{"formula": "rock-salt NbC", "sg": "Fm-3m", "case": "-1.6% biaxial strain in the (001) plane", "observed": "unstrained NbC (Fm-3m): band gap = 0 eV (a metal, no gap)", "xc": "r2SCAN", "computed electronic band gap [eV]": 0.00}
{"formula": "B1 BaSe", "case": "at 4 GPa", "observed": "BaSe (Fm-3m) at ambient pressure: band gap = 3.6 eV", "xc": "LDA (VWN)", "computed electronic band gap [eV]": 1.65}
{"formula": "hexagonal TiNb2CN2", "sg": "P-6m2", "xc": "PBEsol", "computed electronic band gap [eV]": 0.00}
{"formula": "rhombohedral KNbO3", "sg": "R3m", "case": "-2.25% biaxial strain in the (0001) plane", "xc": "GW (G0W0@PBE)", "computed electronic band gap [eV]": 3.25}